Calculated properties

NaCa3Mn6O16 in Cm | r²SCAN | calculated bandgap energy 0.00 eV
LiZn2AlS4 in Pc | r²SCAN | calculated bandgap energy 3.55 eV
Ca2AcPI4 in P3m1 | r²SCAN | calculated bandgap energy 2.45 eV
SnTaO4 in C2/c | G0W0 with spin-orbit coupling | calculated bandgap energy 3.96 eV
rhombohedral cesium germanium bromide | HSE06+D3 | calculated bandgap energy 1.40 eV
ErW7Ir2 in P4/mmm | r²SCAN (remark: 4f levels left out) | calculated bandgap energy 0.00 eV
Ru4PoTe7 in R3 | HSE06 | calculated bandgap energy 0.64 eV
GdScAl2O6 in Pmc21 | HSE06 | calculated bandgap energy 6.25 eV
orthorhombic indium monosulfide, start: r²SCAN | GW (G₀W₀@r2SCAN) | calculated bandgap energy 1.95 eV [experimental value: band gap = 1.9 eV (single crystal, 300 K, optical measurements)]
thallium(I) telluride (Tl2Te) in P63/mmc | HSE06 | calculated bandgap energy 0.00 eV
Zr4Tl4C3 in R-3m | r²SCAN | calculated bandgap energy 0.00 eV
LaPr3Ga4O12 in Pm | HSE06 (remark: 4f levels left out) | calculated bandgap energy 5.45 eV
elpasolite Cs2NaScF6 | DD-r2SCANH with spin-orbit coupling | calculated bandgap energy 12.65 eV
Mg3Zn5Pt4O16 in Cm, start: r²SCAN | GW (G₀W₀@r2SCAN) | calculated bandgap energy 3.06 eV
antimony monoiodide (SbI) in C2/m | HSE06 | calculated bandgap energy 1.49 eV
CaPd2Ga2 in P4/nmm | r²SCAN | calculated bandgap energy 0.00 eV
LuSc2P3 in P-3m1 | HSE06 | calculated bandgap energy 0.00 eV
Os4GeSi5 in P21212 | DD-RSH-CAM with r2SCAN's spin-orbit coupling | calculated bandgap energy 1.19 eV
WSiS4 in Pca21 | HSE06+D3 | calculated bandgap energy 2.45 eV
BaSnO2 in C2/c | HSE06 | calculated bandgap energy 2.74 eV
La3AsP2 in P-3m1 | r2SCAN+rVV10 | calculated bandgap energy 0.00 eV
Hg3Te2Br2 in I213 | HSE06 | calculated bandgap energy 2.55 eV [experimental value: band gap = 2.5 eV]
Ga2SiO4 in Pna21 | HSE06 | calculated bandgap energy 3.41 eV
Rb6V2O7(O2) in P21 | HSE06 | calculated bandgap energy 4.91 eV
Na2ThMoO6 in Cmc21 | HSE06 | calculated bandgap energy 4.27 eV
AgBi2SbO4(TeO3)2 in P-1 | HSE06 | calculated bandgap energy 3.87 eV
La16Ni7VO24F16 in P1 | r2SCAN+U | calculated bandgap energy 0.85 eV
Ag2Al6AsP3S4 in Pm | HSE06 | calculated bandgap energy 2.83 eV
Ba11Sb4Te5 in Cc | HSE06 | calculated bandgap energy 1.75 eV
Tm2Ti2O7 in Fd-3m | HSE06 (remark: 4f levels left out) | calculated bandgap energy 4.51 eV
LiSbSeS in Cc | HSE06 | calculated bandgap energy 0.19 eV
ThCN in C2/m | HSE06 | calculated bandgap energy 2.39 eV